DFT results

- W₂SeTe₃ in #10, atomically thin sheet, 1L nanosheet: hybrid DFT (HSE06) calculated energy band gap 1.59 eV
- InAgSe₂, (112̄0)-oriented slab, thickness ≈ 9 Å, indices referred to the ordered cell: HISS calculated energy band gap 1.80 eV
- Ga₃NPSb in #156, (112̄0) surface plane, 5.6 Å thick film: hybrid DFT (HSE06) calculated energy band gap 1.00 eV
- Rb₂CsI₃Br₆ in #12: DSH calculated energy band gap 3.93 eV
- RuSrSi₂ in #11, (100) surface plane, 9.0 Å thick film: DFT (r2SCAN) calculated energy band gap 0.00 eV
- Ti2CrIr in Fm-3m, (110) surface, 4.3 Å film: hybrid DFT (HSE06) calculated energy band gap 0.00 eV
- Sc2SbAsS6 in Pm: HSE03 calculated energy band gap 0.96 eV
- CrLiRb₂Br₆ in #164, (101̄0) surface plane, 18.9 Å thick film: MS1 calculated energy band gap 2.59 eV
- Sn₆Cu₄AuCo in #12: HSE12 calculated energy band gap 0.00 eV
- chalcopyrite GaAgSe₂: hybrid DFT (HSE06) calculated energy band gap 1.45 eV [measured: band gap = 1.7 eV (optical absorption edge)]
- Ti7Cr6 in R-3m, (10-11) surface, 8.2 Å film: DFT-LDA calculated energy band gap 0.00 eV
- AlAu₄Pd in #38, (010) surface plane, 4.0 Å thick film: DFT (r2SCAN) calculated energy band gap 0.00 eV
- Ni₂WTiSi₂ in #11, (010) surface plane, 7.2 Å thick film: DFT (r2SCAN) calculated energy band gap 0.00 eV
- InAlN2 in Pna21: DFT-LDA calculated energy band gap 1.70 eV [measured: Al0.5In0.5N (alloy, wurtzite, P63mc): optical gap = 2.56 eV (film, sputtered on sapphire, degenerate n-type 10^20-10^21 cm-3, Burstein-Moss shifted)]
- Hf3Rh2NiGa3 in P-62m, (10-10) surface, 12.3 Å film: DFT (PBEsol) calculated energy band gap 0.00 eV
- ZnCo₄Hf₅ in #123: hybrid DFT (HSE06) calculated energy band gap 0.00 eV